Calculated properties

Dy3BiGe3S12 [R3c] (compare: mixture) was studied in RPBE (remark: 4f levels left out), where its RPBE band gap equals 1.97 eV.
Within r²SCAN, TiCoRhBe [F-43m] is found to have an intrinsic resistivity at 300 K of 11 uOhm cm.
In experiments on Mg3P2 (Ia-3), the band gap is 1.6 eV (approximate value). Mg3P2 [P-3m1] was studied in DD-r2SCANH, where its computed energy gap equals 2.2 eV.
Within r2SCAN+rVV10, SrCdAsF [P4/nmm] is found to have a cell volume per atom of 21 A^3/atom.
Within r²SCAN, Rb2GeBr6 [Fm-3m] is found to have a density ρ of 4.08 g/cc, a decomposition energy (negative if stable) of 21 meV atom⁻¹ and an atomization energy per atom of 2.74 eV atom⁻¹.
Ir3O6(O2) [P2/m] was studied in r2SCAN, for the best-conducting or the mean polarisation, where its ħω_p of the lowest plasmon (most conductive polarisation or polarisation average) equals 10.91 eV.
YbNiAl [P-62m] was studied in the Hubbard-I limit (on PBEsol, with multiplets scaled to measurement), where its f-ion oxidation state (Hubbard-I) equals 3 and its valence-band-to-f charge-transfer energy in the Hubbard-I approximation equals 0.7 eV.
Within HSE06, cubic LiZnSb is found to have a computed energy gap of 1.4 eV.
As measured, HgTe (F-43m) has a volume of 33.85 Å³/atom (diffraction). Within r²SCAN, coloradoite (HgTe) is found to have a cell volume per atom of 35 A^3/atom.
Within r²SCAN, KGeBrCl2 [Pnma] is found to have a net magnetization of 0.0 μB/atom.
Within r²SCAN, LiYAl6 [Fm-3m] is found to have a density ρ of 2.98 g/cc, a decomposition energy (negative if stable) of 66 meV atom⁻¹, an atomization energy per atom of 3.62 eV atom⁻¹ and a density of states at the Fermi level of 0.30 per eV per atom.
Within r2SCAN+rVV10, NaRaF3 [Pm-3m] is found to have a static ε_r of 30.
Within the Wannier-Mott model (on r2SCAN's masses and permittivity), Y2CdS4 thiospinel is found to have a Wannier-Mott exciton radius of 16.3 Å and an exciton binding energy in the hydrogenic Wannier model of 0.080 eV.
Within r²SCAN, PoCl4 [I41/amd] is found to have a density ρ of 4.47 g/cc, a decomposition energy (negative if stable) of 83 meV atom⁻¹ and an atomization energy per atom of 2.24 eV atom⁻¹.
GePBr7 [R3] was studied in HSE06, where its computed energy gap equals 2.1 eV.
HBO2 [P1] was studied in HSE06, where its computed minimum direct band gap equals 8.72 eV.
Within PBEsol, Sc2RuSi [Fm-3m] is found to have a cell volume per atom of 16 A^3/atom.
Rb2Ti2O5 [C2/m] was studied in HSE06, where its net magnetization equals 0.0 μB/atom.
Within r2SCAN+rVV10, CoTe2 [R-3m] is found to have a net magnetization of 0.0 μB/atom.
Within r2SCAN+rVV10, RbSn2Br5 [I4/mcm] is found to have a cell volume per atom of 32 A^3/atom.
In the lab, SnS (Pnma) shows a cohesive energy of 682 kJ/mol (heats of formation). In the lab, SnS (orthorhombic, Pnma) shows a density of 5.2 g/cm³. Within r2SCAN+rVV10, SnS [Cmc21] is found to have a density ρ of 5.04 g/cc, a decomposition energy (negative if stable) of 87 meV atom⁻¹ and an atomization energy per atom of 3.71 eV atom⁻¹.
Na4H(OH)3 [P1] was studied in r2SCAN+rVV10, where its cell volume per atom equals 10 A^3/atom.
In experiments on MoTe2 (P21/m), the formation enthalpy is -84 kJ/mol (powder, 298.15 K, quoted from O'Hare and Hope). Within r²SCAN, 2H-MoTe2 [P63/mmc] is found to have a ΔH_f of -0.3 eV atom⁻¹.
PbSn2Se3 [Cmc21] was studied in HSE06, where its computed energy gap equals 0.8 eV.
CsLiS [P4/nmm] was studied in r2SCAN+rVV10, where its ΔH_f equals -1.4 eV atom⁻¹.
Tb4MgO4Cl6 [P-3m1] (temperature: 300) was studied in r2SCAN+rVV10, where its largest principal value of the r2SCAN BTE lattice thermal conductivity tensor at 300 K equals 15.02 W/m-K, its κ_L (avg., isotopically pure, 300 K, r2SCAN-BTE) equals 10.36 W/m-K, its four-phonon scattering rate of heat-carrying phonons normalized to their total rate at 300 K (Boltzmann equation, r2SCAN functional) equals 5 % and its phonon mean free path at which the normalized cumulative κ_L reaches 0.5 (BTE with r2SCAN, T = 300 K) equals 39.4 nm.
Within r2SCAN+rVV10, KBa(BH4)2 [R-3m] is found to have a ΔH_f of -0.4 eV atom⁻¹.
Within r²SCAN, TiAsTe [Immm] is found to have an intrinsic resistivity at 300 K of 51 uOhm cm.
NiHfS2 [P3m1] (temperature: 600, doping: 21) was studied in r²SCAN, where its computed bandgap including spin-orbit coupling (negative if the bands overlap) equals 0.10 eV.
Within r2SCAN, for the best-conducting or the mean polarisation, SrCu2In [R-3m] (remark: above a zero of ε1 at 3.13 eV that is too damped to count) is found to have a ħω_p of the lowest plasmon (most conductive polarisation or polarisation average) of 10.79 eV.
Measurements on TaVO5 (Pnma) find a volume of 16.19 Å³/atom (diffraction). TaVO5 [Pnma] was studied in r²SCAN, where its cell volume per atom equals 16 A^3/atom.
Within r2SCAN+rVV10, pretulite (ScPO4) is found to have a net magnetization of 0.0 μB/atom.